- Al1 Ga1 N1 P1 (No. 8), (001) plane strained biaxially by +1.6%, remaining dimensions unchanged: DFT (r2SCAN) E_strain 6.712 meV/atom, half-trace of the in-plane stress tensor (compression negative) 4.391 GPa
- Ga5 In1 N6 (No. 8), under uniaxial strain of +2% in the [100] direction: GLLB-SC electron effective mass 0.16 m₀
- S1 Te3 Zn4 (No. 8), under uniaxial strain of +3% in the [010] direction: DFT-PBEsol V/N 25.9 A^3/atom
- Cd2 Mg1 O4 Zn1 (No. 6): PBE+D4 electron effective mass 0.14 m₀
- Nb1 O4 V1 (No. 65): DFT-PBE net magnetic moment μ 0.30 μ_B/atom
- Ge3 Si7 (No. 160): GFN1-xTB (tight binding) (remark: without LO-TO splitting) highest-frequency Γ mode without LO–TO splitting 445 cm-1; vs expt.: Ge3 Si7 (alloy, Fd-3m): highest zone-centre phonon = 499 cm⁻¹ (film, Raman)
- O6 Pb2 Sn1 Ti1 (No. 123): DFT-PBE (remark: doubtful) electron effective mass 0.76 m₀
- Hf1 Mg2 O6 Zr1 (No. 123): MACE-MPA-0 (machine-learned potential) (remark: without LO-TO splitting) highest-frequency Γ mode without LO–TO splitting 838 cm-1
- Mn1 Ni6 Pt1 (No. 123), under 5 GPa: DFT-PBE net magnetic moment μ 0.85 μ_B/atom
- Mo1 W3 (No. 65): DFT (r2SCAN) DOS near EF (about ±0.2 eV) 0.437 states/eV per atom, mean magnitude of the group velocity on the Fermi surface 7.853 10⁵ m/s
- CsCl-type TlBr (No. 221): PET-MAD-S 1.6 (machine-learned potential) V/N 32.2 A^3/atom; vs expt.: volume = 31.52 Å³/atom (diffraction)
- C15 ZrW2, (001) plane strained biaxially by +1.5%: DFT (r2SCAN) DOS near EF (about ±0.2 eV) 0.427 states/eV per atom, E_strain 7.836 meV/atom, half-trace of the in-plane stress tensor (compression negative) 4.517 GPa